compound; symmetry; system; method; remark; work function [eV]; experimental value
TaCrC₂; R3̄m, rhombohedral; (101̄0)-oriented surface, 5.3-Å-thick slab; GGA-PBEsol; -; 4.50; -
AlCu₂Ti; P4mm, tetragonal; (110)-oriented surface, 4.1-Å-thick slab; GGA-PBE; -; 4.28; -
Al₆Ni₃CoRu₂; Cmmm, orthorhombic; (010)-oriented surface, 18.7-Å-thick slab; GGA-PBE; -; 4.84; -
NbTi₂N₃; Immm, orthorhombic; (001)-oriented surface, 9.1-Å-thick slab; GGA-PBE; -; 3.43; -
MoTa; Cmmm, orthorhombic; (100)-oriented surface, 8.0-Å-thick slab; GGA-PBE; -; 3.90; -
VSe₂ (vanadium(IV) selenide); P3̄m1, trigonal; free-standing 2D crystal, 4-layer; PBE+D3(BJ); not the ground state; 5.02; VSe2 (P-3m1): work function 5 eV (film, 1 layer, 300 K, synchrotron photoemission)
ZnLi; -; (001)-oriented film, thickness of about 7 Å, with substitution of the outermost Li by Ag; DFT-LDA; -; 4.43; -
MnFeAl2; P4/mmm; (110) surface, 4.0 Å film; GGA-PBEsol; -; 4.61; -
Ti2CN; R-3m; (10-10) surface, 5.2 Å film; r²SCAN; -; 4.02; -
NiFeB₂; Pmn2₁, orthorhombic; (100)-oriented surface, 6.1-Å-thick slab; GGA-PBE; doubtful; 5.08; -
Hf2Zr2S4Te3Se; -; sheet; AM05; -; 5.08; -
LaSe (lanthanum monoselenide); -; (110)-oriented film, thickness of about 8 Å, with substitution of the outermost La by Y; r²SCAN+SOC; -; 2.87; -